Simulation summary

When HfMoN2O2(001) in C2/m (13.0 Å film) is calculated with DFT (PBEsol), the VBM depth below vacuum is 7.05 eV.
We ran EAM (force field) on FeCo4(110) in I4/mmm (3.5 Å film) and found that its surface energy per unit area is 2.04 J m⁻².
When oP10-iron tetraboride(010) (13.2 Å film) is calculated with DFT (PBEsol) (remark: doubtful), the largest single-site spin moment (m_max) is 0.458 Bohr magnetons.
When yttrium orthoaluminate in R-3c is calculated with DFT (PBEsol), the cell volume per atom is 10.1 Å³/atom. Measurements on YAlO3 (P63/mmc) find a volume of 12.34 Å³/atom (diffraction).
When K4Sn5Si7P12 in Pm is calculated with PBE0@PBE, the computed band gap is 2.46 eV.
We ran DFT (PBEsol) on wurtzite gallium phosphide(11-20) in P63mc (7.7 Å film) and found that its surface energy per unit area is 0.77 J m⁻². Measurements on GaP (F-43m) find a surface energy of 1.5 J/m² (single crystal, (110) face, indentation bend fracture).
When a neutral missing Si atom in willemite-II silicon nitride (28-atom cell, Si-rich) is calculated with PET-OMat-S (machine-learned potential), the E_form is 10.10 eV.
When a neutral F interstitial in GaF3 in R-3c (32-atom cell, F-rich) is calculated with WC (remark: doubtful: it includes the strain energy of another functional's geometry), the E_form is 1.54 eV.
We ran rev-vdW-DF2 on a free-standing 2D crystal of InSbTe3 in R3m (3 layers) (remark: doubtful) and found that its workfunction is 5.34 eV.
When GaAl2PAs2(11-20) in P3m1 (7.9 Å film) is calculated with r2SCAN+D3(BJ), the VBM depth below vacuum is 5.63 eV.
We ran DFT (PBEsol) on SnSi2(100) in I-4m2 (6.1 Å film, hydrogen-capped) and found that its VBM depth below vacuum is 4.58 eV.
When a neutral In-on-Ga antisite in ordered In0.75Ga0.25P in P-43m (32-atom cell, from the pure elements) is calculated with DFT (PBEsol), the E_form is 0.31 eV.
When the (010) surface of Co2Ag2Al3 in Cm (5.7 Å film) is calculated with SCAN, the density of states N(E) averaged over approximately E_F ± 0.2 eV is 0.774 states/eV per atom.
When Fe3Ni2(110) in C2/m (11.2 Å film) is calculated with DFT (PBE) (remark: doubtful: it includes the strain energy of another functional's geometry), the surface energy per unit area is 2.80 J m⁻².
When Ti2SiGe3 in P2/c is calculated with LAK, the density of states N(E) averaged over approximately E_F ± 0.4 eV is 0.347 states/eV per atom.
When MgZr2TiBi2(100) in Immm (8.3 Å film) is calculated with DFT (PBE), the mean NN distance is 2.977 Å, the extent of the slab's atomic coordinates along the surface normal is 7.261 Å and the shortest interatomic distance is 2.851 Å.
When Bi4Se4I3Br in Pm is calculated with rev-vdW-DF2, the cell volume per atom is 33.4 Å³/atom.
When S substituting for N (next to 3 Nb and 3 Ta) in TaNb2N3 in Cm (1 in 18) is calculated with DFT (PBEsol), the unit cell dimension a is 7.713 Å, the unit-cell edge length b is 2.955 Å, the cell parameter along the c axis is 5.871 Å, the average distance from the dopant site to its 6 nearest neighbors is 2.333 Å and the atomic volume change ΔΩ/Ω_0 is 2.355 %.
When a neutral native F interstitial in LiPtF6 in R-3 (32-atom cell, from the pure elements) is calculated with rev-vdW-DF2 (remark: doubtful: it includes the strain energy of another functional's geometry), the E_form is 1.22 eV.
We ran PET-OMat-S (machine-learned potential) on the (100) surface of D022 TaAl3 in I4/mmm (7.7 Å film) and found that its surface energy per unit area is 1.94 J m⁻².
We ran DFT (PBEsol) on Co2NiCu(100) in I4/mmm (6.9 Å film) and found that its workfunction is 4.80 eV.
When Pd2Ga9Pb in P1 (close pair) is calculated with DFT (PBEsol) (remark: doubtful), the density of states N(E) averaged over approximately E_F ± 0.4 eV is 0.292 states/eV per atom.
When the (110) surface of zinc-blende SnC in F-43m (9.0 Å film, hydrogen-capped) is calculated with HSE06@PBE, the VBM depth below vacuum is 4.97 eV.
When Nb substituting for W in ordered W0.5Mo0.5Te2 in P-6m2 (1 in 4) is calculated with rev-vdW-DF2, the unit cell dimension a is 3.552 Å, the cell parameter along the c axis is 14.00 Å, the average distance from the dopant site to its 6 nearest neighbors is 2.786 Å and the atomic volume change ΔΩ/Ω_0 is 0.372 %.
When Al2SnO5 in Cmcm is calculated with MACE-MPA-0 (machine-learned potential), the cell volume per atom is 11.3 Å³/atom.
When ordered Hf0.5Ti0.5N in P-6m2 is calculated with r2SCAN meta-GGA, the density of states N(E) averaged over approximately E_F ± 0.4 eV is 0.275 states/eV per atom.
When SnGe2(11-20) in P-3m1 (4.3 Å film, hydrogen-capped) is calculated with DFT (PBE), the distance between the slab's top and bottom atomic planes, not counting H is 2.231 Å and the minimum pair distance r_min (H atoms omitted) is 2.464 Å.
When a free-standing 2D crystal of B3PN2 is calculated with DFT (PBE), the average in-plane Young's modulus of the sheet is 207.8 N/m.
We ran PBE+D3 on ordered Ge0.5Si0.5O2(010) in Cmmm (15.3 Å film) and found that its CBM depth below vacuum is 5.36 eV.
When SnHf2SiO8 in Imm2 is calculated with DFT (PBE), the reciprocal of the direction-averaged inverse hole effective mass is 1.743 m0, the G_VRH is 94.35 GPa, the polycrystalline Young's modulus (Hill) is 244.3 GPa, the largest normal-mode wavenumber at the simulation cell's Brillouin-zone center is 801.1 1/cm, the SnSi3O8–SnHf3O8 mixing energy (Immm endmembers as reference) is 68.37 meV/atom and the Poisson's ratio from the Hill-averaged bulk and shear moduli is 0.295.
When orthorhombic magnesium silicon nitride(010) (12.9 Å film) is calculated with HSE06@PBE, the computed lowest direct bandgap is 4.561 eV. When MgSiN2 (Pna21) is measured, the smallest direct gap is 6.35 eV (film, optical transmittance).
We ran DFT (PBEsol) on a neutral missing Fe atom in LuFe2 in Fd-3m (24-atom cell) and found that its average outward breathing displacement of the defect's nearest neighbours is 0.059 Å and its largest displacement of a host atom is 0.102 Å.